Computed values

Crystal, Symmetry, experiment, Method, Result
Pb3SI3Br, P21/m, -, r2SCAN+rVV10, E_f -0.79 eV atom⁻¹
hexagonal Ag1 K1 Te1, "P-6m2, #187", -, HSEsol, calculated bandgap 1.10 eV
orthorhombic H5 K1 Mn2, "I222, #23", -, DFT (r2SCAN), maximum local moment m_max 3.49 Bohr magnetons; J_s 0.00 T; energy gain of the FM state over the most stable alternative spin configuration -40 meV per magnetic atom
EuZn2P2, P-3m1, -, r2SCAN+rVV10, mean atomic volume 19.4 A^3/atom
tetragonal As2 Cs5 Mn6 Sb4, "I4/mmm, #139", -, DFT (PBE), mean atomic volume 37.3 A^3/atom
Cr3OsO6(OH)2, C2/m, -, DFT (r2SCAN), calculated density 6.28 g/cm3; cohesive energy 5.06 eV atom⁻¹
rhombohedral Al2 B2 Ca1 O7, "R-3c, #167", -, DFT (r2SCAN), calculated density 2.41 g/cm3; E_compound − E_competing phases 20 meV atom⁻¹; cohesive energy 6.53 eV atom⁻¹
tetragonal Al1 F5 Rb2, "P4/mmm, #123", -, r2SCAN+rVV10, bulk modulus B_0 32 GPa
Na3Mg2NbO6, C2/m, -, DFT (r2SCAN), mean atomic volume 10.9 A^3/atom
trigonal Cs1 Hf2 Lu1 O6, "P-31m, #162", -, r2SCAN+rVV10, net spin moment 0.00 μ_B/atom
tetragonal ordered AgGa0.5Al0.5Te2, "I-4, #82", -, DFT (r2SCAN), mean atomic volume 30.7 A^3/atom
elpasolite Cs2LiYCl6, Fm-3m, density = 3.31 g/cm³, r2SCAN+rVV10, calculated density 3.40 g/cm3; E_compound − E_competing phases -28 meV atom⁻¹; cohesive energy 4.08 eV atom⁻¹
Ba2Cu3O4Br2, I4/mmm, volume = 20.31 Å³/atom (diffraction), r2SCAN+rVV10, mean atomic volume 20.2 A^3/atom
Tl2HgI4, Fd-3m, -, r2SCAN+rVV10, calculated density 5.99 g/cm3; E_compound − E_competing phases 76 meV atom⁻¹; cohesive energy 2.11 eV atom⁻¹
monoclinic Ni1 O6 Rh1 Sr2, "P21/c, #14", -, DFT (r2SCAN), E_f -1.84 eV atom⁻¹
tetragonal Co2 Pa1 Si2, "I4/mmm, #139", -, DFT (r2SCAN), calculated density 9.15 g/cm3; cohesive energy 5.75 eV atom⁻¹; D(E_F) 0.489 per eV per atom